PET-OMat-S+D3(BJ) (machine-learned potential) predicts that InSbSe2Te (R3m) has a lowest optical phonon at the zone centre (negative if imaginary) of 43.95 cm⁻¹.

DFT (r2SCAN) predicts that Ga2PAs (Pmn21) has a lowest optical phonon at the zone centre (negative if imaginary) of 79.04 cm⁻¹, a mean electronic relative permittivity of 10.36 and a long-wavelength refractive index (mean over directions) of 3.218.

PET-OMAD-S (machine-learned potential) gives trigonal ZrMoN2 (P3m1, #156) a lowest optical phonon at the zone centre (negative if imaginary) of 82.54 cm⁻¹.

rev-vdW-DF2 predicts that 1T-GeSe2 (P-3m1) (on the lattice of SnSe2) has a lowest optical phonon at the zone centre (negative if imaginary) of 101.3 cm⁻¹.

PET-MAD-S 1.6+D3(BJ) (machine-learned potential) gives orthorhombic MgHg4SSe4 (Imm2, #44) a lowest optical phonon at the zone centre (negative if imaginary) of 18.92 cm⁻¹.

DFT-PBEsol predicts that tetragonal Cs3BrI2 (P4/mmm, #123) has a lowest optical phonon at the zone centre (negative if imaginary) of 25.40 cm⁻¹ and a mean electronic relative permittivity of 3.402.

DFT-PBEsol gives wurtzite indium(III) nitride (+1.5% biaxial strain in (0001), no Poisson relaxation) a lowest optical phonon at the zone centre (negative if imaginary) of 86.54 cm⁻¹.

PET-OMat-S (machine-learned potential) predicts that L10 iron palladium (7.5 GPa) has a lowest optical phonon at the zone centre (negative if imaginary) of 207.8 cm⁻¹.

DFT-PBE predicts that hexagonal hafnium mononitride (P63/mmc, #194) has a lowest optical phonon at the zone centre (negative if imaginary) of 135.1 cm⁻¹.

DFT (r2SCAN) gives hexagonal HfVN2 (P-6m2, #187) a lowest optical phonon at the zone centre (negative if imaginary) of 181.9 cm⁻¹.

DFT-PBE predicts that cubic K2SnBr6 (Fm-3m) (-0.5% biaxial strain in the (110) plane) has a lowest optical phonon at the zone centre (negative if imaginary) of -32.00 cm⁻¹.

SevenNet-0 (machine-learned potential) predicts that orthorhombic WVO4 (Pnc2, #30) has a lowest optical phonon at the zone centre (negative if imaginary) of 76.53 cm⁻¹.

DFT-PBEsol predicts that a sheet of GaSe has a lowest optical phonon at the zone centre (negative if imaginary) of 53.54 cm⁻¹.

PBEsol+D3(BJ) gives CdI2-type magnesium dichloride (+0.5% (0001) biaxial strain) a lowest optical phonon at the zone centre (negative if imaginary) of 171.9 cm⁻¹.

DFT (LDA) predicts that cubic antiperovskite Na3OCl (+2% biaxial strain in (001), no Poisson relaxation) has a lowest optical phonon at the zone centre (negative if imaginary) of 64.04 cm⁻¹, a mean electronic relative permittivity of 2.976, a long-wavelength refractive index (mean over directions) of 1.725 and a birefringence (extraordinary less ordinary index) of -0.004.

DFT (r2SCAN) gives cubic LaHF (F-43m, #216) (12 GPa) a lowest optical phonon at the zone centre (negative if imaginary) of 317.2 cm⁻¹.

optB88-vdW predicts that LiMgSb (P4/nmm) has a lowest optical phonon at the zone centre (negative if imaginary) of 74.50 cm⁻¹.

DFT-PBEsol predicts that tetragonal PZT 50/50 (P4/mmm, #123) has a lowest optical phonon at the zone centre (negative if imaginary) of -252.4 cm⁻¹, a mean electronic relative permittivity of 7.689, a long-wavelength refractive index (mean over directions) of 2.773 and a birefringence (extraordinary less ordinary index) of -0.004. In experiments on PbZr0.5Ti0.5O3 (alloy, P4mm), the refractive index is 2.54 (film, ellipsometry at 633 nm). In experiments on PbZr0.5Ti0.5O3 (perovskite, P4mm), the electronic permittivity is 5.64 (film, spectroscopic ellipsometry).

GFN1-xTB (tight binding) predicts that orthorhombic Al8As7Bi (Pmm2, #25) has a lowest optical phonon at the zone centre (negative if imaginary) of -48.78 cm⁻¹.

SevenNet-l3i5 (machine-learned potential) gives tetragonal Ga2Ru (P4/mmm, #123) a lowest optical phonon at the zone centre (negative if imaginary) of 94.16 cm⁻¹.

DFT (r2SCAN) predicts that rhombohedral AlBN2 (R3m, #160) has a lowest optical phonon at the zone centre (negative if imaginary) of 318.7 cm⁻¹.

DFT-PBEsol predicts that CsCuO2 (Cmcm) has a lowest optical phonon at the zone centre (negative if imaginary) of 54.76 cm⁻¹.

PET-OMAD-S (machine-learned potential) gives tetragonal NiCu2Zn (P4/mmm, #123) (uniaxially strained by +3% along [001], zero transverse strain) a lowest optical phonon at the zone centre (negative if imaginary) of 153.3 cm⁻¹.

DFT-PBE predicts that tetragonal MgZnO2 (P-4m2, #115) (+0.5% (001) biaxial strain) has a lowest optical phonon at the zone centre (negative if imaginary) of 182.7 cm⁻¹.

SevenNet-l3i5 (machine-learned potential) predicts that a sheet of ReSeTe has a lowest optical phonon at the zone centre (negative if imaginary) of 75.13 cm⁻¹.

rigid-ion Morse (force field) predicts that tetragonal Ca2SnTiO6 (P4/mmm, #123) has a lowest optical phonon at the zone centre (negative if imaginary) of 72.53 cm⁻¹.

MACE-MPA-0 (machine-learned potential) predicts that Ga2BAs3 (P3m1) has a lowest optical phonon at the zone centre (negative if imaginary) of 57.85 cm⁻¹.

Stillinger-Weber (force field) gives rhombohedral Hg5STe4 (R3m, #160) a lowest optical phonon at the zone centre (negative if imaginary) of 22.14 cm⁻¹.

EAM (force field) predicts that orthorhombic W2PtNi (Pmmm, #47) (+1.5% (001) biaxial strain) has a lowest optical phonon at the zone centre (negative if imaginary) of 22.58 cm⁻¹.

MACE-MPA-0 (machine-learned potential) gives tetragonal Sr2HfTiO6 (P4/m, #83) a lowest optical phonon at the zone centre (negative if imaginary) of -249.3 cm⁻¹.

Tersoff (force field) gives lonsdaleite germanium (uniaxial strain ε = +1% along [11-20]) a lowest optical phonon at the zone centre (negative if imaginary) of 109.7 cm⁻¹.

RPBE gives cubic calcium sulphate (F-43m, #216) (uniaxial strain ε = +2% along [111]) a lowest optical phonon at the zone centre (negative if imaginary) of -37.53 cm⁻¹, a mean electronic relative permittivity of 1.825, a long-wavelength refractive index (mean over directions) of 1.351 and a birefringence (extraordinary less ordinary index) of 0.003. Measurements on unstrained CaSO4 (anhydrite, Cmcm) find an electronic permittivity of 2.5 (polycrystal, optical frequencies), a refractive index of 1.575 and a size of the birefringence of 0.044 (at 589 nm, gamma minus alpha).